Calculated properties

Ru2PS2Br (space group P2_1) (+2.25% biaxial strain in the (001) plane, other dimensions held) was studied in r2SCAN+SOC (remark: doubtful: the average over energy may be far from the value at the Fermi level itself, and can even change the other way), where its density of states within about 0.4 eV of the Fermi energy equals 0.188 states/eV per atom.

Ti2TaCo6Al3 (space group Pmm2) was studied in LDA, where its density of states within about 0.4 eV of the Fermi energy equals 0.761 states/eV per atom and its largest atomic spin magnetic moment equals 0.001 Bohr magnetons.

Within r2SCAN, MgNi4S6 (space group R-3) is found to have a density of states within about 0.4 eV of the Fermi energy of 0.582 states/eV per atom.

Experimentally, MnPd2Sb (Fm-3m) has an ordered moment of 4.4 μB (for Mn, magnetic and neutron diffraction study). MnPd2Sb (space group P4/mmm) (spins alternating (001) planes) was studied in PBE, where its density of states within about 0.4 eV of the Fermi energy equals 0.499 states/eV per atom, its largest atomic spin magnetic moment equals 3.807 Bohr magnetons and its energy difference ΔE with respect to the ferromagnetically initialised state equals -153.4 meV per Mn atom.

Pt (space group Fm-3m) was studied in LAK, where its density of states within about 0.4 eV of the Fermi energy equals 1.476 states/eV per atom.

Within PBE, YTaAg2Cu8 (space group R3m) (+2% biaxial strain in the (0001) plane, other dimensions held) is found to have a density of states within about 0.4 eV of the Fermi energy of 0.469 states/eV per atom, an E_strained − E_unstrained of 10.04 meV atom⁻¹ and a ⟨σ∥⟩ (tension positive) of 5.397 GPa.

SnSi2 (space group P3m1) was studied in PBEsol+SOC, where its density of states within about 0.4 eV of the Fermi energy equals 0.098 states/eV per atom.

In the lab, unstrained MnB2 (P6/mmm) shows an ordered moment of 2.6 μB (powder, for Mn, neutron diffraction). Within r2SCAN+rVV10, manganese diboride (MnB2) (space group P6/mmm) (+3% biaxial strain in the (0001) plane) is found to have a density of states within about 0.4 eV of the Fermi energy of 0.130 states/eV per atom, a largest atomic spin magnetic moment of 3.142 Bohr magnetons, an E_strained − E_unstrained of 26.74 meV atom⁻¹ and a ⟨σ∥⟩ (tension positive) of 17.29 GPa.

MnFe2Ni9 (space group Cmmm) (+3% biaxial strain in the (100) plane, other dimensions held) was studied in PBEsol, where its density of states within about 0.4 eV of the Fermi energy equals 0.854 states/eV per atom, its degree of spin polarisation around EF equals -40.30 %, its largest atomic spin magnetic moment equals 3.353 Bohr magnetons, its E_strained − E_unstrained equals 28.43 meV atom⁻¹ and its ⟨σ∥⟩ (tension positive) equals 13.17 GPa.

Within LDA, HfZrMn4 (space group P6_3mc) (spins ferromagnetic) is found to have a density of states within about 0.4 eV of the Fermi energy of 1.348 states/eV per atom and a largest atomic spin magnetic moment of 0.000 Bohr magnetons.

PtCo2NiSi8 (space group R3m) was studied in SCAN, where its density of states within about 0.4 eV of the Fermi energy equals 0.211 states/eV per atom.

Within r2SCAN, HfZr2N3 (space group P2/m) (-1.5% biaxial strain in the (001) plane) is found to have a density of states within about 0.4 eV of the Fermi energy of 0.294 states/eV per atom, an E_strained − E_unstrained of 7.942 meV atom⁻¹ and a ⟨σ∥⟩ (tension positive) of -7.218 GPa.

Si2CGe (space group Pm) was studied in r2SCAN, where its density of states within about 0.4 eV of the Fermi energy equals 0.105 states/eV per atom.

Ta2NbN3 (space group P3m1) was studied in LDA, where its density of states within about 0.4 eV of the Fermi energy equals 0.300 states/eV per atom.

KCo2In9 (space group P6/mmm) was studied in PBEsol, where its density of states within about 0.4 eV of the Fermi energy equals 0.319 states/eV per atom.

rocksalt titanium(IV) carbide was studied in PW91, where its density of states within about 0.4 eV of the Fermi energy equals 0.163 states/eV per atom.